GGA-PBEsol run on ordered CuHf₀.₅Zr₁.₅ in Cm finished: calculated band-gap energy = 0.00 eV
GGA-PBE run on orthorhombic dimolybdenum carbide finished: unit-cell edge length a = 4.751 Å, length of lattice vector b = 6.061 Å, unit-cell edge length c = 5.222 Å, density = 9.007 g/cc, average distance from each atom to its closest neighbor = 2.102 Å, shortest nearest-neighbor distance = 2.102 Å; vs experiment: a = 4.731 Å (powder XRD, on the paper's own axes), density 8.9 g/cm³ (α)
GGA-PBE run on GaAlSbAs in Pm finished: density = 4.555 g/cc, average distance from each atom to its closest neighbor = 2.558 Å, unit-cell edge length a = 7.321 Å, length of lattice vector b = 4.231 Å, unit-cell edge length c = 7.322 Å, interaxial angle β in the conventional cell = 109.4 degrees
GGA-PBE run on rock-salt HfC in Fm-3m finished: electronic DOS in a window of about ±0.2 eV centered on the Fermi energy = 0.138 states/eV per atom